formula; system; method; volume [Å³ per atom]; lab value
wurtzite CdSe; ε_[1-100] = -2.4%, uniaxial; hybrid DFT (HSE06); 28.8; unstrained CdSe (P63mc): volume 28.05 Å³/atom (diffraction)